r²SCAN+rVV10 run on AsHSi [#160] finished: density ρ = 2.97 g/cm^3, energy relative to competing phases = 47 meV/atom, cohesive energy Ec = 3.43 eV per atom
PBEsol, with HSE06's band energies run on MoS2Se2W [#187], carriers: electrons finished: μn from full matrix elements, maximum over axes = 440 cm2/V·s, electron mobility perpendicular to the c axis in a tetragonal, trigonal or hexagonal crystal = 440 cm2/V·s, mobility of electrons along the unique axis c of a uniaxial crystal = 6 cm2/V·s, electron weighted mobility μw = 520 cm2/V·s, τm (electrons) = 77 fs, magnitude of the Seebeck coefficient at an electron concentration of 10¹⁸ cm⁻³ in that model = 470 μV K⁻¹
HSE06+D3 run on C6Cl6 [#14] finished: formation energy from the elements = -0.1 eV per atom [expt.: formation enthalpy = -127.6 kJ/mol (298 K, quoted from CRC Handbook)]
r2SCAN meta-GGA run on Dy2MoO6 [#13] finished: bulk modulus B = 164 GPa
r2SCAN meta-GGA run on Ba2Ag3InSn4 [P-4m2] finished: formation energy from the elements = -0.5 eV per atom
r²SCAN+rVV10 run on BiGeO4 (112) [#88] finished: ionisation energy = 6.4 eV
r2SCAN meta-GGA run on CuLiSb [#156], spin-paired calculation finished: density ρ = 5.94 g/cm^3, electronic DOS g(EF) = 0.186 per eV per atom
r2SCAN meta-GGA run on NdCrOS2 [C2/m] finished: formation energy from the elements = -2.2 eV per atom
r²SCAN+U run on IrO12Rh3W2 [#35] finished: bulk modulus B = 262 GPa
r2SCAN meta-GGA run on Si2Zr (061) [#63] finished: specific surface energy = 1.5 J m-2
an optimally tuned hybrid (PBE-based) run on Cd2IP [#122] finished: tuned SR EXX fraction = 25.6 %, spatial spread of the Wannier orbital on which the hybrid functional is tuned = 3.68 Å²
r2SCAN meta-GGA run on CdS4Zn3 [#215] finished: formation energy from the elements = -0.9 eV per atom
r²SCAN+U run on Rb6Ni5O9(O2) [P-1] (remark: the magnetic order is undecided) finished: magnetic moment per atom = 0.2 μ_B/atom
r2SCAN meta-GGA run on ZnSi3P2 [I-4m2] finished: magnetic moment per atom = 0.0 μ_B/atom
r2SCAN meta-GGA run on N2Zr3 [#167] finished: phonon-limited resistivity along the most conductive direction at 300 K = 30.88 μΩ·cm
r2SCAN meta-GGA run on ClIn [#215] finished: magnetic moment per atom = 0.0 μ_B/atom
r2SCAN meta-GGA run on La3Sc2Ga3O12 [Ia-3d] finished: formation energy from the elements = -3.2 eV per atom
DFT (PBEsol) run on C2MoZr [#166] finished: cell volume per atom = 11 Å³/atom
r2SCAN meta-GGA run on orthorhombic RhSi finished: formation energy from the elements = -0.8 eV per atom [expt.: RhSi (P213): formation enthalpy = -122.17 kJ/mol]
r2SCAN meta-GGA run on TlAgZn2As2S6 [I222], (011) surface finished: ionisation energy = 5.6 eV
r²SCAN+U run on Mg2TaVO6 [R3] finished: formation energy from the elements = -3.0 eV per atom
Meep, on r²SCAN run on NiOs5Re4 [#38] finished: wire-grid polarizer extinction ratio at 365 nm = 45.9 dB, TM transmittance of the wire-grid polarizer at 365 nm = 61 %
r²SCAN+rVV10 run on Rb2MgGeTe4 [C2/c] finished: bulk modulus B = 19 GPa
HSE06 hybrid DFT run on BaF2O3W [#4] finished: formation energy from the elements = -2.9 eV per atom
r2SCAN meta-GGA run on N2RbTa [#122] finished: shear modulus = 20 GPa, modulus of elasticity in tension = 55 GPa
r2SCAN meta-GGA run on O4SbY (102) [#2] finished: specific surface energy = 1.3 J m-2
r²SCAN+rVV10 run on Cl3S3TiZr2 [#59], wavelength: 633, thickness: 10 finished: lowest plasma energy ħω_p over all polarisations = 0.65 eV, ratio of the second-largest to the largest principal plasma energy = 0.71, photon-energy span of the optically clear window above the lowest-lying plasmon mode = 0.19 eV, optical reflectivity at a wavelength of 633 nm = 34 %, −ε′/ε″ (633 nm) = 0.00, CIELAB L* = 51
r2SCAN meta-GGA run on Ge6Nb2Zr [#21] finished: shear modulus = 111 GPa, modulus of elasticity in tension = 265 GPa
HSE06+D3 run on c-AsB (remark: without LO-TO splitting) finished: highest-frequency Γ mode without LO–TO splitting = 739 1/cm [expt.: highest zone-centre phonon = 697.7 cm⁻¹ (zinc blende, single crystal, Raman spectroscopy)]
HSE06 hybrid DFT run on CaHf2O12Sr2Ta2 [#1], temperature: 300 finished: κL along the highest-κL direction (HSE06, 300 K) = 2.74 W m-1 K-1, HSE06-BTE average κ_lat at 300 K with no isotope scattering = 2.48 W m-1 K-1, τ_4ph⁻¹/τ_tot⁻¹ for heat-carrying phonons at T = 300 K (HSE06, Boltzmann equation) = 17.3 %, phonon mean-free-path at a normalised accumulated thermal conductivity of 0.5 at 300 K (Peierls–Boltzmann equation, HSE06) = 8.3 nm, 300 K lattice thermal conductivity (LTC) along a from the Peierls–Boltzmann equation using HSE06 = 2.66 W m-1 K-1, b-axis lattice thermal conductivity at 300 K (HSE06, phonon BTE) = 2.11 W m-1 K-1
DFT (PBEsol) run on ScMg9N2 [R3m] finished: formation energy from the elements = -0.5 eV per atom
r2SCAN meta-GGA run on CoSiTa4 [#127] finished: cell volume per atom = 16 Å³/atom